1. Sr6Ag3AlSn2 [C2]: DFT (PBEsol) volume per atom 31.8 Å³/atom
2. PbCdTl2Br6 [R3, rhombohedral]: SevenNet-l3i5 (machine-learned potential) volume per atom 37.1 Å³/atom
3. half-Heusler NbRuSb [F-43m]: r²SCANh volume per atom 19.3 Å³/atom
4. Ga3InBAs5 [Cm, monoclinic]: r²SCAN+D3(BJ)-ATM volume per atom 21.5 Å³/atom
5. Ni3Ge [P63/mmc, hexagonal]: r²SCAN-L volume per atom 11.3 Å³/atom
6. BiInCd2O6 [R3, rhombohedral]: r2SCAN meta-GGA volume per atom 13.3 Å³/atom
7. lanthanum copper oxysulfide [P4/nmm, tetragonal]: MACE-MPA-0 (machine-learned potential) volume per atom 17.1 Å³/atom; vs observed: volume 17.00 Å³/atom (diffraction)
8. niobia [C2/m, monoclinic], +1% uniaxial strain along [001]: DFT (PBEsol) volume per atom 17.8 Å³/atom; vs observed: unstrained Nb2O5 (C2/m): volume 14.64 Å³/atom (diffraction)
9. PbSnCd2Ge2P2As2 [P1, triclinic], +0.8% biaxial strain in the (100) plane: HSE06 hybrid DFT volume per atom 24.7 Å³/atom
10. HfCr2SiC4 [P3m1]: DFT (PBEsol) volume per atom 11.3 Å³/atom
11. CoB [Pnma], -1.5% biaxial strain in the (010) plane: TM volume per atom 7.4 Å³/atom; vs observed: unstrained CoB (Pnma): volume 7.86 Å³/atom (diffraction)
12. Mo6Mn4CoPd [I4/mmm]: PET-OMat-S (machine-learned potential) volume per atom 13.7 Å³/atom
13. InZnCsBr2Cl4 [C2, monoclinic]: LDA+U volume per atom 30.1 Å³/atom
14. SrTe2 [C2/c, monoclinic]: HSE06 hybrid DFT volume per atom 36.8 Å³/atom
15. GeSi2 [I41/amd, tetragonal]: SOGGA11 volume per atom 20.7 Å³/atom
16. PtS2Cl2 [C2/m, monoclinic], +0.8% uniaxial strain along [010]: rVV10 volume per atom 21.4 Å³/atom